First-principles data

Crystal  Symmetry  System  Method  Result  expt.
CaZn<sub>3</sub>V<sub>2</sub>O<sub>8</sub>  R-3m  -  r2SCAN  crystallographic density D<sub>x</sub> 4.959 g cm⁻³; average distance from each atom to its closest neighbor 1.906 angstrom; a 6.027 angstrom; length of lattice vector c 14.88 angstrom; mean Ca–neighbor distance (6 nearest neighbors) 2.242 angstrom; mean Zn–neighbor distance (6 nearest neighbors) 2.134 angstrom  -
barium silicide  P4<sub>3</sub>32  (001) biaxial strain, ε = -2.4%  r2SCAN  crystallographic density D<sub>x</sub> 4.316 g cm⁻³; average distance from each atom to its closest neighbor 2.722 angstrom; smallest first-neighbour distance of silicon 2.419 angstrom; maximum first-shell bond length around silicon 2.436 angstrom; strain along the (001) plane normal 2.101 %  unstrained BaSi2 (orthorhombic BaSi2 type, Pnma): density 3.54 g/cm³
Hg3NI3  Pm  -  r2SCAN  crystallographic density D<sub>x</sub> 7.465 g cm⁻³; average distance from each atom to its closest neighbor 2.473 angstrom; a 7.272 angstrom; unit-cell edge length b 4.172 angstrom; length of lattice vector c 7.311 angstrom; conventional unit-cell parameter β 92.10 degrees  -
TiNi<sub>5</sub>P  P4/mmm  -  r2SCAN  crystallographic density D<sub>x</sub> 7.646 g cm⁻³; average distance from each atom to its closest neighbor 2.320 angstrom; a 3.598 angstrom; length of lattice vector c 6.247 angstrom; average distance from the Ni site to its first coordination shell 2.420 angstrom  -
ZrNbC<sub>2</sub>  R-3m  -  r2SCAN  crystallographic density D<sub>x</sub> 7.155 g cm⁻³; average distance from each atom to its closest neighbor 2.277 angstrom; a 3.240 angstrom; length of lattice vector c 15.94 angstrom; avg. NN distance at the Zr site (6 neighbors) 2.331 angstrom  -
Sn<sub>3</sub>PbCl<sub>4</sub>I<sub>4</sub>  P1  -  r2SCAN+rVV10  crystallographic density D<sub>x</sub> 4.806 g cm⁻³; average distance from each atom to its closest neighbor 2.811 angstrom; a 6.309 angstrom; unit-cell edge length b 8.813 angstrom; length of lattice vector c 9.299 angstrom; mean Pb–neighbor distance (7 nearest neighbors) 3.194 angstrom  -
potassium hexafluorobismuthate(V)  P312  -  PBEsol  crystallographic density D<sub>x</sub> 3.631 g cm⁻³; average distance from each atom to its closest neighbor 2.094 angstrom  -
ordered In<sub>0.75</sub>Al<sub>0.25</sub>Bi  P-43m  -  r2SCAN  crystallographic density D<sub>x</sub> 6.793 g cm⁻³; average distance from each atom to its closest neighbor 2.835 angstrom; a 6.658 angstrom; avg. NN distance at the Bi site (4 neighbors) 2.884 angstrom  -
Y<sub>2</sub>AgAu<sub>3</sub>In<sub>2</sub>  P-4m2  -  r2SCAN  crystallographic density D<sub>x</sub> 10.95 g cm⁻³; average distance from each atom to its closest neighbor 2.989 angstrom; a 4.923 angstrom; length of lattice vector c 6.924 angstrom; mean Ag–neighbor distance (8 nearest neighbors) 3.015 angstrom; mean Au–neighbor distance (8 nearest neighbors) 3.007 angstrom  -
tin(IV) sulfide  Ibam  -  r2SCAN+D3(BJ)  crystallographic density D<sub>x</sub> 3.489 g cm⁻³; average distance from each atom to its closest neighbor 2.416 angstrom; a 6.256 angstrom; unit-cell edge length b 8.638 angstrom; length of lattice vector c 6.442 angstrom; avg. NN distance at the Sn site (4 neighbors) 2.416 angstrom  SnS2 (hexagonal, P-3m1): density 4.5 g/cm³
SrPb3Te4  Cmmm  -  r2SCAN  crystallographic density D<sub>x</sub> 7.083 g cm⁻³; average distance from each atom to its closest neighbor 3.282 angstrom; a 9.322 angstrom; unit-cell edge length b 13.18 angstrom; length of lattice vector c 4.655 angstrom; avg. NN distance at the Te site (6 neighbors) 3.294 angstrom  -
BaScSiF  P4/nmm  -  r2SCAN  crystallographic density D<sub>x</sub> 3.780 g cm⁻³; average distance from each atom to its closest neighbor 2.697 angstrom; a 4.647 angstrom; length of lattice vector c 9.332 angstrom; avg. NN distance at the Sc site (4 neighbors) 2.709 angstrom  -
ScCuIn  P6<sub>3</sub>/mmc  -  r2SCAN  crystallographic density D<sub>x</sub> 6.611 g cm⁻³; average distance from each atom to its closest neighbor 2.749 angstrom; a 4.500 angstrom; length of lattice vector c 6.397 angstrom; avg. NN distance at the Sc site (14 neighbors) 3.072 angstrom  -
InAl<sub>2</sub>Te<sub>3</sub>  C2/m  -  r2SCAN+D3(BJ)  crystallographic density D<sub>x</sub> 4.623 g cm⁻³; average distance from each atom to its closest neighbor 2.631 angstrom; a 18.44 angstrom; unit-cell edge length b 4.142 angstrom; length of lattice vector c 10.81 angstrom; conventional unit-cell parameter β 106.2 degrees  -
SrBaNI  P63mc  -  r2SCAN  crystallographic density D<sub>x</sub> 5.162 g cm⁻³; average distance from each atom to its closest neighbor 2.910 angstrom; a 4.101 angstrom; length of lattice vector c 16.16 angstrom; avg. NN distance at the Ba site (3 neighbors) 2.768 angstrom  -
AuSnAs  R3m  -  r2SCAN  crystallographic density D<sub>x</sub> 7.355 g cm⁻³; average distance from each atom to its closest neighbor 2.485 angstrom; a 4.040 angstrom; length of lattice vector c 18.72 angstrom; avg. NN distance at the Sn site (4 neighbors) 2.619 angstrom  -
BaLa<sub>2</sub>InN  P4/mmm  -  r2SCAN  crystallographic density D<sub>x</sub> 6.152 g cm⁻³; average distance from each atom to its closest neighbor 2.829 angstrom; a 5.158 angstrom; length of lattice vector c 5.518 angstrom; avg. NN distance at the Ba site (2 neighbors) 2.759 angstrom  -
K<sub>6</sub>H<sub>4</sub>IBr  C2/m  -  r2SCAN  crystallographic density D<sub>x</sub> 2.143 g cm⁻³; average distance from each atom to its closest neighbor 2.971 angstrom; a 22.54 angstrom; unit-cell edge length b 4.329 angstrom; length of lattice vector c 7.495 angstrom; conventional unit-cell parameter β 109.3 degrees  -
PtRh<sub>3</sub>  Pmm2  -  r2SCAN  crystallographic density D<sub>x</sub> 14.75 g cm⁻³; average distance from each atom to its closest neighbor 2.700 angstrom; a 2.713 angstrom; unit-cell edge length b 4.448 angstrom; length of lattice vector c 4.700 angstrom; avg. NN distance at the Rh site (12 neighbors) 2.716 angstrom  -
Sr<sub>3</sub>HgF<sub>8</sub>  Pm-3m  -  r2SCAN  crystallographic density D<sub>x</sub> 5.406 g cm⁻³; average distance from each atom to its closest neighbor 2.463 angstrom; a 5.739 angstrom; mean Sr–neighbor distance (8 nearest neighbors) 2.496 angstrom; mean Hg–neighbor distance (8 nearest neighbors) 2.452 angstrom  -
RbCdP  P4/nmm  -  r2SCAN  crystallographic density D<sub>x</sub> 4.573 g cm⁻³; average distance from each atom to its closest neighbor 2.980 angstrom; a 4.531 angstrom; length of lattice vector c 8.096 angstrom; avg. NN distance at the Rb site (13 neighbors) 3.701 angstrom  -
L12 PtNi<sub>3</sub>  -  (001) biaxial strain, ε = +1%  r2SCAN  crystallographic density D<sub>x</sub> 12.85 g cm⁻³; average distance from each atom to its closest neighbor 2.561 angstrom; smallest first-neighbour distance of platinum 2.561 angstrom; maximum first-shell bond length around platinum 2.587 angstrom; strain along the (001) plane normal -1.088 %  -
Ta<sub>3</sub>Nb<sub>2</sub>Mo  Cmmm  -  r2SCAN  crystallographic density D<sub>x</sub> 13.01 g cm⁻³; average distance from each atom to its closest neighbor 2.764 angstrom; a 3.275 angstrom; unit-cell edge length b 13.72 angstrom; length of lattice vector c 4.686 angstrom; mean Nb–neighbor distance (8 nearest neighbors) 2.829 angstrom  -
PbCd<sub>2</sub>SSe<sub>2</sub>  P3m1  -  r2SCAN  crystallographic density D<sub>x</sub> 7.162 g cm⁻³; average distance from each atom to its closest neighbor 2.838 angstrom; a 4.077 angstrom; length of lattice vector c 10.02 angstrom; avg. NN distance at the Pb site (6 neighbors) 3.005 angstrom  -
ZnCo3Al2  P4/mmm  -  r2SCAN  crystallographic density D<sub>x</sub> 7.262 g cm⁻³; average distance from each atom to its closest neighbor 2.434 angstrom; a 2.825 angstrom; length of lattice vector c 8.485 angstrom; avg. NN distance at the Zn site (14 neighbors) 2.619 angstrom  -
RuTeF  P3m1  -  r2SCAN+rVV10  crystallographic density D<sub>x</sub> 7.431 g cm⁻³; average distance from each atom to its closest neighbor 2.422 angstrom; a 3.460 angstrom; length of lattice vector c 5.337 angstrom; avg. NN distance at the Te site (3 neighbors) 2.545 angstrom  -
sodium bisulfide  P2<sub>1</sub>/m  -  r2SCAN  crystallographic density D<sub>x</sub> 1.828 g cm⁻³; average distance from each atom to its closest neighbor 1.770 angstrom; a 3.910 angstrom; unit-cell edge length b 4.451 angstrom; length of lattice vector c 5.939 angstrom; conventional unit-cell parameter β 99.80 degrees  a = 3.916, b = 4.454, c = 5.938 Å (4 K, neutron powder diffraction, on the paper's own axes); NaHS (R-3m): density 1.79 g/cm³ (298 K)
Ge<sub>2</sub>BiGaTe<sub>5</sub>  Cm  -  r2SCAN  crystallographic density D<sub>x</sub> 5.962 g cm⁻³; average distance from each atom to its closest neighbor 2.719 angstrom; a 13.20 angstrom; unit-cell edge length b 6.094 angstrom; length of lattice vector c 9.827 angstrom; conventional unit-cell parameter β 131.5 degrees  -
PtCd<sub>3</sub>  C2/m  -  r2SCAN  crystallographic density D<sub>x</sub> 11.77 g cm⁻³; average distance from each atom to its closest neighbor 2.861 angstrom; a 10.08 angstrom; unit-cell edge length b 3.101 angstrom; length of lattice vector c 4.957 angstrom; conventional unit-cell parameter β 104.2 degrees  -
CaMgSeS  Amm2  -  HSE06  crystallographic density D<sub>x</sub> 3.040 g cm⁻³; average distance from each atom to its closest neighbor 2.589 angstrom; a 5.655 angstrom; unit-cell edge length b 4.173 angstrom; length of lattice vector c 16.24 angstrom; mean S–neighbor distance (5 nearest neighbors) 2.763 angstrom  -
CdGeI<sub>4</sub>  P2/m  -  r2SCAN+rVV10  crystallographic density D<sub>x</sub> 5.346 g cm⁻³; average distance from each atom to its closest neighbor 2.997 angstrom; mean Ge–neighbor distance (6 nearest neighbors) 3.002 angstrom; mean Cd–neighbor distance (6 nearest neighbors) 2.997 angstrom  -
ordered In<sub>0.5</sub>Ga<sub>0.5</sub>Te  R3m  -  r2SCAN+D3(BJ)  crystallographic density D<sub>x</sub> 5.519 g cm⁻³; average distance from each atom to its closest neighbor 2.680 angstrom; a 4.191 angstrom; length of lattice vector c 52.19 angstrom; avg. NN distance at the Te site (3 neighbors) 2.759 angstrom  -